As4P (Cm, No. 8), neutral vacancy on the As sublattice (site 3 of 8), 30-atom supercell
functional: DFT (PBE)
DOS near E_F (about ±0.4 eV): 0.256 states/eV per atom

HfSnGe2O8 (C2, No. 5), neutral vacancy on the Ge sublattice (site 1 of 2), 24-atom supercell
functional: HSE06@PBE
remark: doubtful
theoretical widest gap in the density of states around E_F: 2.172 eV

HfPtSi (F-43m, No. 216), neutral vacancy on the Pt sublattice, 24-atom supercell
functional: DFT (PBE)
average displacement of first-nearest-neighbor atoms away from the defect site: -0.124 Å
maximum atomic displacement in the host lattice: 0.276 Å

wurtzite ZnSe, (10-10) slab, 10.3-Å-thick slab
functional: PET-OMat-S (machine-learned potential)
E_surf: 0.3 J/m^2
observed: ZnSe (F-43m): surface energy 0.6 J/m² ((110) face, fracture energy, fracture experiments)

ordered In0.25Ga0.25Al0.5Sb (Pm, No. 6), Hg atom occupying an Al lattice site (site 1 of 2), substituted fraction x = 1/8
functional: PET-OMat-S (machine-learned potential)
substitutional energy: 0.7 eV

Ni2CuAl3 (Cmmm, No. 65), neutral antisite Ni on the Cu sublattice, 24-atom supercell
functional: RPBE
DOS near E_F (about ±0.4 eV): 0.336 states/eV per atom

HfSnS2Se2, sheet
functional: DFT (PBE)
remark: doubtful
E_vac − E_F: 6.3 eV

YPtSb (F-43m)
functional: DFT (PBEsol)
theoretical minimum direct energy gap: 0.357 eV
observed: band gap 0.16 eV (high-temperature resistivity)

ordered W0.5Mo0.5 (Cmmm, No. 65), (010) slab, 4.4-Å-thick slab
functional: DFT (PBE)
E_vac − E_F: 4.6 eV

Al2Cl5F (I4/mmm)
functional: DFT (PBEsol)
remark: doubtful: the cell and its end members may not have kept one structure
E_mix (ref. AlF3 and AlCl3, both Pm-3m): 67.37 meV/atom

cubic Laves phase ZrNi2, neutral vacancy on the Ni sublattice, 24-atom supercell
functional: DFT (PBEsol)
DOS near E_F (about ±0.4 eV): 1.079 states/eV per atom

Sn4S5Se3 (Cm)
functional: mBJ
theoretical widest gap in the density of states around E_F: 1.269 eV
theoretical E_gap (HOMO-LUMO): 1.269 eV
observed: SnS1.25Se0.75 (alloy, P-3m1): optical gap 1.71 eV (300 K, piezoreflectance)

LaB2O4Cl (P-1, No. 2)
functional: HSE06@PBE
theoretical widest gap in the density of states around E_F: 7.402 eV
theoretical E_gap (HOMO-LUMO): 7.402 eV

ordered Sb2S1.5Se0.5Te (Pm, No. 6), isolated sheet, layer count 3
functional: r2SCAN+D4
theoretical minimum direct energy gap: 0.275 eV

Mg2CdZnO4 (Pmm2)
functional: DFT (PBEsol)
E_f: -1.9 eV per atom

Y5Sc3In4N12 (I-4m2, No. 119)
functional: DFT-LDA
electron effective mass m*: 0.23 m_e

O1-NiO2 (P-3m1, No. 164), isolated sheet, thickness 1 layer
functional: rev-vdW-DF2
cleavage energy E_cl: 0.3 J/m^2

ordered In0.25Ga0.75As0.25P0.25Sb0.5 (Cm, No. 8)
functional: DFT (PBEsol)
bulk modulus B: 58 GPa

trigonal Te (P3121), (0001) surface, 6.0 Å film
functional: HSE03
CBM depth below vacuum: 4.8 eV
observed: Te (P3121): electron affinity 4.6 eV

Ba4F4ICl3 (I4mm, No. 107)
functional: HSE06@PBE
theoretical electronic band gap: 5.8 eV

TiNiCd (P-62m, No. 189)
functional: DFT (PBEsol)
E_f: -0.1 eV per atom

ordered InTe0.25Se0.5S0.25 (Cm, No. 8)
functional: rVV10
remark: doubtful: it includes the strain energy of another functional's geometry
E_f: -0.4 eV per atom

alpha-quartz GeO2, (0001) slab, 5.7-Å-thick slab
functional: DFT (PBEsol)
CBM depth below vacuum: 6.2 eV

HfZr2N3 (P-3m1, No. 164), (10-10) slab, 5.5-Å-thick slab
functional: DFT (PBEsol)
E_vac − E_F: 3.8 eV

zinc-blende GaN (F-43m), Si substituting for Ga, 1 in 16
functional: DFT (PBEsol)
a: 4.494 Å
average distance from the dopant site to its 4 nearest neighbors: 1.786 Å
atomic volume change ΔΩ/Ω_0: -0.154 %

TlBiSeTe (R3m, No. 160)
functional: DFT (PBEsol)
V/N: 31 Å³/atom

ordered W0.5Mo0.5Te2 (Cm, No. 8), isolated sheet, layer count 3
functional: HSEsol
remark: doubtful
CBM depth below vacuum: 3.8 eV

Co2FeAl (P4/mmm, No. 123), Ge atom occupying an Al lattice site, 25% Ge doping
functional: DFT (PBE)
DOS near E_F (about ±0.4 eV): 0.491 states/eV per atom
spin polarization near the Fermi level: -18.95 %
net magnetic moment of the simulation cell (spin only): 20.76 μB
largest atomic spin magnetic moment: 2.845 μB

CdI2-type FeI2, neutral interstitial H atom, 24-atom supercell, I-rich conditions
functional: rev-vdW-DF2
E_form: 0.8 eV

Ga3NAs2 (Cm, No. 8)
functional: DFT-LDA
V/N: 18 Å³/atom

VHf2NbC4 (Pmmm, No. 47), N atom occupying a C lattice site (next to 4 Hf and 2 V), 6.25% N doping
functional: SCAN
DOS near E_F (about ±0.4 eV): 0.324 states/eV per atom

Sc2Ni2Sn (P4/mbm, No. 127), (100) slab, 10.5-Å-thick slab
functional: r2SCAN meta-GGA
DOS near E_F (about ±0.2 eV): 0.504 states/eV per atom